Computed values

formula & symmetry & case & theory & remark & result & experimental value \\
\hline
VFeCoNi & Pmmm & - & MACE-MPA-0 (machine-learned potential) & - & E_form -0.18 eV/atom & - \\
wurtzite magnesium telluride & - & -1.5% uniaxial strain along [11-20] & PET-OMat-S+D3(BJ) (machine-learned potential) & - & ΔE vs. the undeformed cell 0.779 meV per atom; uniaxial stress σ (positive in tension) -0.497 GPa & - \\
KScS2 & P6_3/mmc & - & MACE-MPA-0 (machine-learned potential) & - & C44 25.35 GPa; VRH Poisson's ratio 0.250; polycrystalline P-wave velocity 5.724 km/s; polycrystalline shear wave velocity 3.306 km/s; θD from the mean sound velocity 382.1 K & - \\
CrPt4AuP & P4/mmm & on the lattice of CrPt4CoP & PBEsol+DMFT & - & largest long-lived d-shell local moment in the paramagnetic state 3.950 μ_B; maximum equal-time d-shell moment 4.096 μ_B & - \\
Ca4PtAg & C2/c & +2.4% biaxial strain in the (001) plane & vdW-DF & - & D(E) averaged from about 0.4 eV below to about 0.4 eV above EF 0.645 states/eV per atom & - \\
Lu2Ge2O5 & P-3m1 & - & r2SCAN+rVV10 & - & E_form -2.29 eV/atom & - \\
ZrSPo & Pnma & - & rVV10 & - & V/N 28.8 Å3/atom & - \\
Co2B & Pnma & - & SevenNet-l3i5 (machine-learned potential) & doubtful: it relaxed to a cell whose proportions differ from the given one's by over 8% & V/N 8.9 Å3/atom & Co2B (I4/mcm): volume 8.85 Å³/atom (diffraction) \\
Sc3RhCu2Ge3 & Amm2 & - & SevenNet-l3i5 (machine-learned potential) & - & frequency of the lowest Γ-point optical mode (negative values denote imaginary frequencies) 82.97 cm⁻¹ & - \\
RbKHgSb & P6_3mc & - & LAK & doubtful: it includes the strain energy of another functional's geometry & E_form -0.29 eV/atom & - \\
C8H6N2O2Te4 & P-1 & - & PBEsol+D3(BJ) & - & D(E) averaged from about 0.4 eV below to about 0.4 eV above EF 0.097 states/eV per atom & - \\
Zn3SnS4 & Pm-3m & - & DFT-PBEsol & - & V/N 17.7 Å3/atom & - \\
Pt3Cu4 & R3m & +2% biaxial strain in the (0001) plane & MEAM (force field) & - & V/N 13.8 Å3/atom & - \\
Sc4ZrS & C2/c & - & MACE-MPA-0 (machine-learned potential) & - & V/N 23.1 Å3/atom & - \\
Pd2Ni2Al & I4/mmm & - & SCAN+rVV10 & - & D(E) averaged from about 0.2 eV below to about 0.2 eV above EF 0.625 states/eV per atom; degree of spin polarisation around EF -51.48 %; maximum atom-resolved spin moment 0.706 μ_B & - \\
Fe2MnB2 & P4/mbm & - & DFT-PBEsol & - & C44 212.9 GPa; VRH Poisson's ratio 0.265; polycrystalline P-wave velocity 7.635 km/s; polycrystalline shear wave velocity 4.319 km/s; θD from the mean sound velocity 704.0 K & - \\
In2AlGa2P4As & Cm & -2.4% uniaxial strain along [100] & GLLB-SC & - & theoretical Eg^dir 2.063 eV & - \\
α-Sr2VO4 & - & -1% biaxial strain in the (100) plane & DFT-HSE06 & - & net magnetic moment μ 0.14 Bohr magnetons per atom & - \\
SiP2O6F2 & P-3 & -0.75% biaxial strain in the (0001) plane & rev-vdW-DF2 & - & V/N 11.5 Å3/atom & - \\
HgZn4SeTe4 & Cm & - & MACE-MPA-0 (machine-learned potential) & - & V/N 29.8 Å3/atom & - \\
FeB2 (iron diboride) & P6/mmm & on the lattice of AlB2 & PBEsol+DMFT & - & largest long-lived d-shell local moment in the paramagnetic state 1.393 μ_B; maximum equal-time d-shell moment 2.154 μ_B; quasiparticle mass enhancement 2.744 & - \\
Nb2RuTi3 & P6_3/mmc & - & DFT (LDA) & - & D(E) averaged from about 0.4 eV below to about 0.4 eV above EF 0.822 states/eV per atom & - \\
Cu2NiO2 & C2/c & spins parallel & DFT-HSE06 & - & net magnetic moment μ 0.40 Bohr magnetons per atom & - \\
ScPtAg2 & P4/mmm & - & DFT-PBEsol & without LO-TO splitting & ω_max(Γ) 211 cm⁻¹ & - \\